## ordered TiSi0.75Ge0.25 (P2/m, #10), ε_biax = -0.5% in the (001) plane
PBE results
volume: 15 Å³/atom

## CTiO4 (F-43m, #216)
PBE results
remark: doubtful
hole mass (harmonic mean over directions): 1.601 m_e

## Ga6P4SbAs (Pm, #6), ε_biax = -2.4% in the (001) plane
LDA results
mean electron effective mass: 0.18 m_e

## PdCoGaAl (P4mm, #99), at 8 gigapascals
rSCAN results
density of states within about 0.2 eV of the Fermi level: 0.323 states/eV per atom
mean Fermi velocity: 6.502 10⁵ m/s
spin polarisation near the Fermi level: 4.67 %
largest spin moment on one atom: 0.891 μB

## Li2AgVO3 (P42/mnm, #136)
r2SCAN results
net magnetic moment: 0.2 μB/atom

## Be3CoO4 (Amm2, #38)
r²SCAN+rVV10 results
remark: not the ground state
net magnetic moment: 0.4 μB/atom

## VWC2 (P-6m2, #187)
SevenNet-l3i5 (machine-learned potential) results
elastic constant C11: 331.8 GPa
elastic constant C12: 359.9 GPa
elastic constant C13: 63.43 GPa
elastic constant C33: 710.2 GPa
elastic constant C44: 59.62 GPa

## CdSnHg2S4 (Pmmm)
PET-MAD-S 1.6 (machine-learned potential) results
bulk modulus: 68 GPa

## orthorhombic lanthanum indate (Pnma, #62), uniaxial [010] strain of +1.5%, laterally clamped
PBE results
remark: doubtful
hole mass (harmonic mean over directions): 1.110 m_e

## LaYLu2O6 (Pm, #6), -2% axial strain in the [100] direction
PBEsol results
calculated band gap: 3.5 eV

## GeSi3C3Sn (P3m1), +2.4% biaxial strain in the (11-20) plane
PBE results
calculated band gap: 0.0 eV

## Ag2TaNbO6 (R3)
SevenNet-0 (machine-learned potential) results
volume: 13 Å³/atom

## TiNiP2S6 (C2, #5)
vdW-DF-cx results
formation energy: -0.6 eV/atom

## Ru2CoNi (R-3m)
MACE-MPA-0 (machine-learned potential) results
lowest optical phonon at the zone centre (negative if imaginary): 89.76 cm⁻¹

## ordered In0.75Al0.25P (Amm2, #38)
PBE results
mean electron effective mass: 0.08 m_e

## cubic cesium lead bromide, ε_biax = +1.5% in the (001) plane
LAK results
remark: doubtful
energy relative to the unstrained cell: 3.015 meV/atom

## Sc2RuFeO6 (R3, #146)
WC results
net magnetic moment: 0.4 μB/atom

## ordered Sn0.5Ge0.5O2 (P2/c, #13)
r2SCAN results
shortest distance from O to its first shell of neighbours: 1.855 Å
longest distance from O to its first shell of neighbours: 2.129 Å

## W3MoGeSi7 (Pmm2, #25), +0.75% [001]/[010] shear strain
r²SCAN+rVV10 results
density of states within about 0.4 eV of the Fermi level: 0.106 states/eV per atom

## YAlGa4N6 (Cm)
PBEsol results
volume: 12 Å³/atom

## MnZnTe2 (Pnnm, #58)
PBEsol results
density of states within about 0.2 eV of the Fermi level: 0.695 states/eV per atom
spin polarisation near the Fermi level: -39.82 %
largest spin moment on one atom: 2.963 μB

## WTi4C5 (R-3m, #166)
PBEsol results
lattice constant a: 3.038 Å
lattice constant c: 37.39 Å
density: 7.256 g/cm³
mean distance to the nearest neighbour: 2.145 Å

## 1T-PtSe2 (P-3m1)
vdW-DF-cx results
remark: without LO-TO splitting
highest zone-center phonon frequency: 222 cm-1

## Na2Te (Fm-3m)
r2SCAN results
density: 2.991 g/cm³
mean distance to the nearest neighbour: 3.151 Å
lattice constant a: 7.278 Å
mean distance from the Na site to its 4 nearest neighbours: 3.151 Å
experimental value: density 2.9 g/cm³, a = 7.32 Å (CaF2 type)

## Pb3SnTe4 (P4/mmm, #123)
WC+SOC results
calculated band gap: 0.0 eV

## In3Sb3Se4Te5 (Cm, #8)
PET-OMat-S+D3(BJ) (machine-learned potential) results
remark: without LO-TO splitting
highest zone-center phonon frequency: 180 cm-1

## 3R-molybdenum disulfide (R3m, #160), at 6 gigapascals
PET-MAD-S 1.6+D3(BJ) (machine-learned potential) results
remark: without LO-TO splitting
highest zone-center phonon frequency: 454 cm-1
experimental value: MoS2 (P63/mmc) at ambient pressure: highest zone-centre phonon 470 cm⁻¹ (300 K, infrared reflectivity)

## Sc3Zn2CdGa3O12 (Cm, #8), -2% axial strain in the [010] direction
PBE results
calculated smallest direct gap: 2.200 eV

## Ba2AlTaO6 (P4/mmm)
PBE results
remark: doubtful
hole mass (harmonic mean over directions): 1.339 m_e

## Sc3AlN4 (R-3m)
PBEsol results
volume: 10 Å³/atom

## Ti2WMoS8 (P3m1), +3.6% shear strain between [1-100] and [11-20]
PBE results
density of states within about 0.4 eV of the Fermi level: 0.195 states/eV per atom

## BaPbZr2O6 (Pmm2, #25), ε_biax = -1.5% in the (010) plane
PET-OMat-S+D3(BJ) (machine-learned potential) results
energy relative to the unstrained cell: 5.979 meV/atom
mean in-plane stress, positive in tension: -4.568 GPa